anhydrite II (calcium sulphate) (-2.4% (001) biaxial strain) was studied in PBEsol, where its first-shell Ca bond distance (max.) equals 2.451 Å and its strain along the (001) plane normal equals 0.779 %.
Within PBEsol, TiTaO4 in #115 (at a pressure of 8 GPa) is found to have a (V − V_0)/V_0 of -3.775 %.
Within TPSS, ordered Si0.5Sn0.25Ge0.25O2 in #35 is found to have a directionally averaged hole effective mass (harmonic mean) of 1.370 m₀.
ordered Cd0.25Zn0.75O in #38 was studied in TPSS, where its conduction-band effective mass equals 0.11 m₀.
Within GFN1-xTB (tight binding), B2NP in #25 (at a pressure of 0.5 GPa) is found to have a cell volume per atom of 12.1 A^3/atom.
In6TeSe2S3 in #8 (-1.2% [100] uniaxial strain) was studied in PBE+D3(BJ), where its directionally averaged hole effective mass (harmonic mean) equals 0.174 m₀, its total energy per atom referenced to zero strain equals 0.706 meV atom⁻¹ and its axial stress under uniaxial loading (tensile positive) equals -0.655 GPa.
GaAlSb2 in C2/m was studied in r2SCAN, where its shortest bond length from Sb to its first coordination sphere equals 2.803 Å and its first-shell Sb bond distance (max.) equals 3.320 Å.
MgSiNSb in #156 (-1% [0001] uniaxial strain) was studied in SevenNet-0+D3(BJ) (machine-learned potential) (remark: doubtful: it relaxed to a cell whose proportions differ from the given one's by over 8%), where its softest optical mode frequency at q = 0 (negative if unstable) equals 96.63 cm⁻¹.
In the lab, GeO2 (rutile, P42/mnm) shows a band gap of 4.68 eV (10 K, optical absorption). ideal β-cristobalite germanium oxide in #227 was studied in PBEsol, where its calculated energy gap equals 2.86 eV.
ordered Mg0.5Zn0.5O in #156 ((0001)-plane biaxial strain: +1.5%, cell clamped out of plane) was studied in PBEsol, where its softest optical mode frequency at q = 0 (negative if unstable) equals 133.1 cm⁻¹ and its mean high-frequency relative permittivity equals 3.862.
Cd4SnSiO8 in F-43m was studied in PBE (remark: doubtful), where its directionally averaged hole effective mass (harmonic mean) equals 1.389 m₀.
ordered Hf0.5Zr0.5SiO4 in #82 (+2% [001] uniaxial strain) was studied in PBEsol, where its mean transverse normal strain equals -0.463 %.
Within EAM (force field), Fe2Pt3Ni in #10 is found to have a cell volume per atom of 12.8 A^3/atom.
Within PBE, ordered CdS0.25Se0.375Te0.375 in #25 (in the unit cell of Sn8S2Se3Te3) is found to have an avg. NN distance r_NN of 2.737 Å and an average distance from the Cd site to its first coordination shell of 3.053 Å.
Within r2SCAN, ordered Mg0.5Hg0.25Zn0.25O in #99 is found to have a cell volume per atom of 11.3 A^3/atom.
GaAlN2 in P3m1 was studied in LDA, where its directionally averaged hole effective mass (harmonic mean) equals 0.641 m₀.
Pb3Ti2SnO9 in #8 was studied in PBE, where its cell volume per atom equals 14.6 A^3/atom.
When H2CdO2 (Cm) is measured, the density is 4.81 g/cm³ (γ, monoclinic Im, powder, directly measured density, not X-ray) and b = 10.223 Å (X-ray diffraction, on the paper's own axes). H2CdO2 in Cm was studied in PBE+D3(BJ), where its density equals 4.814 g/cm3, its avg. NN distance r_NN equals 1.242 Å, its cell parameter a equals 6.614 Å, its unit-cell edge length b equals 10.18 Å, its c-axis lattice parameter equals 3.463 Å and its lattice angle β of the conventional cell equals 119.9 deg.
Within PET-OMat-S (machine-learned potential), ordered PtNiGe0.5Si1.5 in #99 is found to have a formation energy of -0.39 eV per atom.
Within PBE, Ti6GaBSb in #174 (at a pressure of 12 GPa) is found to have a cell parameter a of 6.833 Å, a c-axis lattice parameter of 3.309 Å, a density of 6.075 g/cm3, an avg. NN distance r_NN of 2.490 Å, a shortest bond length from Sb to its first coordination sphere of 2.723 Å and a first-shell Sb bond distance (max.) of 2.733 Å.
Ta6NbC7 in #166 (-1% (0001) biaxial strain) was studied in PBEsol, where its cell volume per atom equals 10.8 A^3/atom.
AlB2-type tantalum diboride was studied in SCAN, where its electronic density of states near the Fermi level (within about 0.2 eV) equals 0.313 states/eV per atom and its mean Fermi speed equals 9.316 10⁵ m/s.
Within PBEsol, Al2SbBi in Pm (Pm order with 56% unlike pairs) is found to have a density of 5.220 g/cm3, an avg. NN distance r_NN of 2.692 Å, a cell parameter a of 7.657 Å, a unit-cell edge length b of 4.429 Å, a c-axis lattice parameter of 10.83 Å and a lattice angle β of the conventional cell of 90.06 deg.
Within PBEsol, KLaC2O6 in #8 is found to have a cell parameter a of 6.367 Å, a unit-cell edge length b of 5.181 Å, a c-axis lattice parameter of 8.337 Å, a density of 3.703 g/cm3, an avg. NN distance r_NN of 1.542 Å and a lattice angle β of the conventional cell of 103.6 deg.
Al2O3 in Pna21 (-2.4% biaxial strain in the (010) plane) was studied in rigid-ion Morse (force field), where its total energy per atom referenced to zero strain equals 13.21 meV atom⁻¹ and its mean in-plane stress σ_∥ (positive = tensile) equals -10.19 GPa.
AlB7N8 in #44 was studied in LDA, where its cell volume per atom equals 9.2 A^3/atom.
Ga2Al2SnO8 in #12 was studied in r2SCAN (remark: doubtful: it includes the strain energy of another functional's geometry), where its formation energy equals -2.54 eV per atom.
A 2D slab of Hf2TiS3Se3 was studied in PBE, where its IP equals 5.62 eV.
Within PBE+D3(BJ), ordered W0.25Mo0.75S2 in #187 is found to have a directionally averaged hole effective mass (harmonic mean) of 0.722 m₀, a Hill shear modulus of 46.68 GPa, a polycrystalline Young's modulus (Hill) of 112.5 GPa, an elastic stiffness c11 of 237.6 GPa and an elastic stiffness c12 of 54.75 GPa.
ordered GaP0.5As0.5 in #156 was studied in LDA, where its cell volume per atom equals 20.8 A^3/atom.
Within r2SCAN, Ag2BiO3 in #7 ([100]–[010] shear strain: +3.38%) is found to have a conduction-band effective mass of 1.86 m₀.
Within WC, La2PdCoSi4 in #38 is found to have an electronic density of states near the Fermi level (within about 0.2 eV) of 0.361 states/eV per atom.